Q: What does r2SCAN+rVV10 give for NaGd3As2S2 [R-3m]?
A: The theoretical density is 6.02 g/cm^3, the formation energy with respect to competing phases is 90 meV/atom and the cohesive energy per atom is 5.13 eV per atom.

Q: What does r2SCAN meta-GGA give for Ca2Ir3Zn14 [R-3m]?
A: The total magnetic moment per atom is 0.00 μ_B/atom.

Task: estimate the r2SCAN meta-GGA result for Li4YCl5 [P63/mmc].
Answer: formation energy per atom -1.95 eV per atom

Q: What does HSE06 hybrid DFT give for AgAr2F6V [Fm-3m]?
A: The computed band gap E_g is 2.99 eV.

Task: estimate the r2SCAN+rVV10 result for CsLaO2 [P63/mmc].
Answer: theoretical density 6.06 g/cm^3, formation energy with respect to competing phases -83 meV/atom and cohesive energy per atom 5.55 eV per atom

Task: estimate the HSE06 hybrid DFT result for F6Rb2Zr [P-3m1].
Answer: computed minimum direct band gap 9.12 eV

Task: estimate the r2SCAN+rVV10 result for F2S2Y3 [R-3m].
Answer: theoretical density 4.92 g/cm^3, cohesive energy per atom 5.88 eV per atom and electronic DOS g(E_F) 0.531 per eV per atom

Task: estimate the PBEsol, Reuss's bound at 300 K result for V4O7(OH) [Pm].
Answer: PBEsol-calculated K_Reuss at 300 K 187 GPa

Q: What does r2SCAN meta-GGA give for Br2Pb [P6_3/m]?
A: The volume is 33.0 Å³ per atom.
In the lab, Br2Pb (Pnma) shows a volume of 30.34 Å³/atom (diffraction).

Task: estimate the r2SCAN+rVV10 result for Br6Cs2KTl [Fm-3m].
Answer: total magnetic moment per atom 0.00 μ_B/atom

Task: estimate the r2SCAN meta-GGA result for Ba2HgWO6 [I4/m].
Answer: theoretical density 8.32 g/cm^3 and cohesive energy per atom 5.36 eV per atom

Q: What does HSE06 hybrid DFT give for GaLuO3 [C2/m]?
A: The formation energy per atom is -2.82 eV per atom.